Computed values

We ran GFN1-xTB (tight binding) on In$_{4}$NAs$_{3}$ in R3m, No. 160 and found that its volume is 24.6 Å³/atom.

When Ta3VO10 in Pm is calculated with DFT (PBE), the volume is 13.7 Å³/atom.

When calcite (CaCO$_{3}$) (at a pressure of 4 GPa) is calculated with r2SCAN meta-GGA, the volume is 11.7 Å³/atom. As measured, CaCO3 (R-3c) at ambient pressure has a volume of 12.27 Å³/atom (diffraction).

When CoNi3Ge2Si2 in Pmm2 (-1.2% uniaxial strain along [010]) is calculated with r2SCAN meta-GGA, the volume is 12.0 Å³/atom.